{"compound": "TaSrO₂N", "space_group": "Pmn2₁", "experiment": "TaSrO2N (perovskite, I4/mcm): optical gap 2.1 eV (powder, from absorption onset wavelength, diffuse reflectance); TaSrO2N (tetragonal perovskite, I4/mcm): band gap 2.1 eV (powder, diffuse reflectance)", "method": "r²SCAN", "calculated lowest direct bandgap [eV]": 1.49, "calculated band-gap energy (incl. SOC) [eV]": 1.43}
{"compound": "K2NpI6", "space_group": "R-3", "method": "HSE", "calculated lowest direct bandgap [eV]": 2.40}
{"compound": "Ni₂YSrGe₄", "space_group": "Amm2", "method": "r²SCAN", "shortest Ni–Ge bond length [Å]": 2.27, "shortest Y–Ge bond length [Å]": 3.11, "shortest Sr–Ge bond length [Å]": 3.16}
{"compound": "Na3MnOS3", "space_group": "Cmc21", "method": "r²SCAN shifted to the HSE06 gap", "calculated E_onset − Eg [eV]": 0.05, "direct-transition absorption onset at α = 10 × 10⁴ cm⁻¹ [eV]": 2.27, "direct optical absorption coefficient α at λ = 589 nm [per μm]": 7.5, "ideal PCE at 0.5 μm absorber thickness (direct transitions only) [%]": 25.6}
{"compound": "VPaO₅", "space_group": "C2/c", "method": "r²SCAN", "shortest V–O bond length [Å]": 1.71, "shortest Pa–O bond length [Å]": 2.09}
{"compound": "KNF6", "space_group": "R-3m", "method": "r²SCAN", "valence-band separation Ev1 − Ev2 [eV]": 0.00}
{"compound": "Mg12InGa6", "space_group": "R-3", "method": "r²SCAN", "Vzz(Ga) [×10²¹ V/m²]": 3.06, "ηQ(Ga)": 0.74, "Ga NQCC (absolute value) [MHz]": 12.6, "highest-frequency Ga NQR line [MHz]": 6.88}
{"compound": "LaBaAs₂S₆", "space_group": "P2₁/c", "method": "r²SCAN+rVV10", "mean Bader atomic volume of barium [Å³]": 25.6, "mean Bader atomic volume of lanthanum [Å³]": 20.2, "mean Bader atomic volume of arsenic [Å³]": 19.4, "mean Bader atomic volume of sulfur [Å³]": 26.9}